First-principles data

monoclinic Ba2Ir2BGe2 (C2/m), neutral boron-on-iridium antisite, 28 atoms per supercell | DFT-r2SCAN | maximum host-atom displacement 0.695 Å
triclinic K2MnHgCl6(1 1 0) slab (P-1), 3.6 Å thick film | DFT-HSE06 (remark: not the ground state) | mean NN distance 2.521 Å | extent of the slab's atomic coordinates along the surface normal 2.347 Å | min. internuclear distance 2.317 Å
CrGa4 (R-3m), W substituting for Cr, 1 in 5 | DFT-r2SCAN | mean density of states in a window of roughly ±0.4 eV centred on E_F 0.192 states/eV per atom
HfSnS3Se (P3m1), P substituting for S (site 4 of 6), 1 in 18 | HSE06+D3(BJ) | calculated energy gap between occupied and unoccupied states 0.763 eV | cell spin magnetic moment 1 μB | maximum site-projected spin moment 0.453 μB
Sc3Cu2Al (P4/mmm), neutral Al-on-Sc antisite (8-fold site), 24-atom cell, from the pure elements | PET-MAD-S 1.6 (machine-learned potential) | formation energy E_f 0.2 eV
cubic TiAgCu4 (F-43m), lithium at the copper position, 1 in every 16 substituted | DFT-PBEsol | mean density of states in a window of roughly ±0.4 eV centred on E_F 0.586 states/eV per atom
rhombohedral KClF6 (R-3) | DFT-PBEsol | static ε_r 11
Co3PtNi2, (001)-oriented film, roughly 10 Å in thickness, outermost Co sites occupied by Ru | rev-vdW-DF2 | spin polarization near E_F -23.43 % | maximum site-projected spin moment 1.696 μB
monoclinic HgTl2SnI4 (C2/m) | DFT-HSE06 | volume per atom 42 Å³ per atom
cubic AuCuSi(1 1 0) slab (F-43m), 4.0 Å thick film | r2SCAN+rVV10+SOC (remark: doubtful) | mean density of states in a window of roughly ±0.2 eV centred on E_F 0.433 states/eV per atom
hexagonal Hf2Mo3Si (P63/mmc) | DFT-r2SCAN | mean density of states in a window of roughly ±0.4 eV centred on E_F 0.678 states/eV per atom
Mo2SeTe3 (Pm), sheet, 1 layer | r2SCAN+D3(BJ) (remark: doubtful) | vacuum work function 4.5 eV
D0c Pt3Al, antimony at the aluminum position, 1 in every 8 substituted | OFR2 (remark: doubtful: it includes the strain energy of another functional's geometry) | substitution energy E_sub 2.0 eV
RuCo2AlC (P4/mmm), neutral Co-on-Ru antisite, 30-atom cell, from the pure elements | DFT-r2SCAN (remark: doubtful) | formation energy E_f 0.4 eV
V3Ga2N (P4132) | AM05 | mean density of states in a window of roughly ±0.4 eV centred on E_F 0.649 states/eV per atom
Ti5Co6Cu (Immm), (001) surface, 6.0 Å film | DFT-r2SCAN | calculated energy gap 0.0 eV
tetragonal Fe5Co3PtNi (P4mm) | HSEsol | mean density of states in a window of roughly ±0.2 eV centred on E_F 0.221 states/eV per atom | spin polarization near E_F -5.99 % | maximum site-projected spin moment 3.460 μB
tetragonal CuCd2InS4 (I-42m) | vdW-DF3-opt1 | enthalpy of formation -0.6 eV per atom
orthorhombic MnWO4 (Cmcm), neutral oxygen self-interstitial, 36 atoms per supercell | DFT-HSE06 (remark: not the ground state) | calculated largest spacing between adjacent energy levels near the Fermi level 1.920 eV | calculated energy gap between occupied and unoccupied states 1.920 eV | cell spin magnetic moment 28 μB | maximum site-projected spin moment 4.384 μB
hexagonal Mg14CuAl (P-6m2), neutral vacancy on the magnesium sublattice (next to 2 Al and 10 Mg), 48-atom cell, μ_i = μ_i(pure element) | DFT-r2SCAN (remark: doubtful) | formation energy E_f 0.9 eV
CdCl2 (R-3m), sheet, 3 layers | r2SCAN+D3(BJ) | mean NN distance 2.643 Å | out-of-plane distance between the outermost atoms 14.65 Å | average layer-to-layer distance 5.877 Å
Zr2TaC2N (P3m1), (11-20) surface, 8.1 Å film | r2SCAN+SOC | specific surface energy 3.1 J/m²
tetragonal NpS2 (P4/nmm), phosphorus at the sulfur position (8-fold site), 1 in every 16 substituted | DFT-r2SCAN | substitution energy E_sub -1.3 eV
trigonal BaMgZn2Al2 (P-3m1), gallium at the zinc position, 1 in every 8 substituted | DFT-PBEsol | substitution energy E_sub -0.3 eV
monoclinic wolframite-type CuWO4 | HSEsol (remark: not the ground state) | maximum site-projected spin moment 0.782 μB; vs measured: CuWO4 (triclinic cuproscheelite, P-1): ordered moment = 0.67 μB (for Cu)
X1-Lu2SiO5, nickel at the silicon position, 1 in every 4 substituted | DFT-r2SCAN | substitution energy E_sub 8.2 eV
orthorhombic VNiPtSi3 (I212121) | DFT-r2SCAN | mean Pt–neighbor distance (8 nearest neighbors) 2.489 Å
rhombohedral Li7TaO6 (R3), zinc at the lithium position (site 2 of 3), 1 in every 14 substituted | DFT (LDA) | cell spin magnetic moment 1 μB | maximum site-projected spin moment 0.288 μB
monoclinic BaSr5S3I6 (Cm) | HSE06+D3 (remark: doubtful) | effective mass of electrons 0.79 mₑ
Nb2Co7, (001) film, about 12 Å thick, with Ru for the outermost Co | WC | vacuum work function 4.8 eV
monoclinic NaSbSe2 (C2/m) | LAK | strong optical absorption onset E_onset at 10 μm⁻¹ 1.874 eV | optical reflectance for 589 nm light 37.62 % | real part of the complex refractive index at 589 nm 4.111 | 589 nm extinction coefficient 0.489 | real part of the complex refractive index at 193 nm 0.626 | 193 nm extinction coefficient 1.990
orthorhombic BiSbTe3 (Pmn21) | TM | hole effective mass m_h* harmonically averaged over directions 0.611 mₑ; vs measured: BiSbTe3 (R-3m): hole mass = 0.14 m_e (single crystal, cyclotron mass, field normal to sample surface, p-type metallic sample, Shubnikov-de Haas oscillations)